Computed values

Formula & Symmetry & Case & Theory & Remark & Top optical phonon [cm-1] & measured \\
\hline
Ag2HgSiO4 & I-42m & - & r²SCAN & without LO-TO splitting & 868 & - \\
ordered In0.5Ga0.5P & R3m & - & PET-MAD-S 1.6 (machine-learned potential) & without LO-TO splitting & 371 & In0.5Ga0.5P (alloy, F-43m): highest zone-centre phonon 372 cm⁻¹ (infrared transmission) \\
nitrogen monosulfide (NS) & P21/c & at 6 GPa & PET-OMat-S+D3(BJ) (machine-learned potential) & without LO-TO splitting & 969 & - \\
BeMg2Zn2Te5 & R3m & -2.4% uniaxial strain along [1-100] & r²SCAN & without LO-TO splitting & 468 & - \\
Li4BaSb2 & R-3m & - & SevenNet-0+D3(BJ) (machine-learned potential) & without LO-TO splitting & 346 & - \\
SnTeHBr & R3m & - & r2SCAN+D3(BJ) & without LO-TO splitting & 832 & - \\
ordered Hg0.5Zn0.5S & I-42d & at 4.5 GPa & Stillinger-Weber (force field) & without LO-TO splitting & 487 & - \\
ordered ScP0.25Sb0.75 & Cmmm & - & r²SCAN & without LO-TO splitting & 274 & - \\
CdPbF6 & R-3 & - & r²SCAN & without LO-TO splitting & 541 & - \\
In3Al4P4As3 & R3m & - & PET-OMat-S (machine-learned potential) & without LO-TO splitting & 435 & - \\
chalcopyrite CGSe & I-42d & -0.5% biaxial strain in the (100) plane & r²SCAN & without LO-TO splitting & 246 & unstrained CuGaSe2 (I-42d): highest zone-centre phonon 257 cm⁻¹ (polarised infrared reflectivity) \\
BeMgGe2As4 & I-42m & - & PET-OMat-S (machine-learned potential) & without LO-TO splitting & 504 & - \\
ordered Rb0.5K1.5NaAs & P3m1 & -3% uniaxial strain along [11-20] & HSE06 & without LO-TO splitting & 176 & - \\
CuPdIn & C2/m & - & MACE-MPA-0 (machine-learned potential) & without LO-TO splitting & 177 & - \\
YRuAl & P-62m & - & HSEsol & without LO-TO splitting & 333 & - \\
TiNbAu & P4/nmm & at 16 GPa & HSE06 & without LO-TO splitting & 299 & - \\
Fr2KTl3Cl6 & Amm2 & - & PBEsol & without LO-TO splitting & 166 & - \\
CClN & Pmmn & at 3 GPa & rVV10 & without LO-TO splitting & 2228 & CClN (Pmmn) at ambient pressure: highest zone-centre phonon 2210 cm⁻¹ (polycrystal, 78 K, Raman) \\
ordered Cd0.2Zn0.8Se0.8Te0.2 & R3m & +0.8% biaxial strain in the (11-20) plane & r²SCAN & without LO-TO splitting & 230 & - \\
BaSrBiAsO6 & R3 & - & PET-OMat-S (machine-learned potential) & without LO-TO splitting & 647 & - \\
Y2TeS & R3m & - & PBEsol & without LO-TO splitting & 313 & - \\
CsRbOsO4 & I-4 & - & PBEsol & without LO-TO splitting & 883 & - \\
Nb3WB4 & Cm & - & PBEsol & without LO-TO splitting & 650 & - \\
caesium hexachloroniobate(V) (CsNbCl6) & R-3 & at 8 GPa & PBEsol & without LO-TO splitting & 394 & - \\
ordered Mg1.5Zn0.5IrSi & P3m1 & - & PET-OMat-S (machine-learned potential) & without LO-TO splitting & 364 & - \\
galena (lead sulphide) & Fm-3m & +2% biaxial strain in the (111) plane, other dimensions held & PBEsol & without LO-TO splitting & 47 & unstrained PbS (Fm-3m): highest zone-centre phonon 65.04 cm⁻¹ (300 K, zone-centre TO phonon) \\
lithium silicofluoride (Li2SiF6) & P-31m & on the lattice of Li2TiF6 & r²SCAN & without LO-TO splitting & 679 & - \\
LuO3 & Cmcm & -2% biaxial strain in the (001) plane & r²SCAN & without LO-TO splitting & 1200 & - \\
Na2PdC2 & P-3m1 & -1.2% uniaxial strain along [0001] & PBEsol & without LO-TO splitting & 1880 & unstrained Na2PdC2 (P-3m1): highest zone-centre phonon 1862 cm⁻¹ (powder, Raman) \\
PdNi2Al & P4/mmm & at 7.5 GPa & PBEsol & without LO-TO splitting & 334 & - \\
M'-lutetium orthotantalate & - & -2.4% biaxial strain in the (100) plane & PBEsol & without LO-TO splitting & 808 & - \\
Co3Al2Ge2 & Immm & - & r²SCAN & without LO-TO splitting & 390 & - \\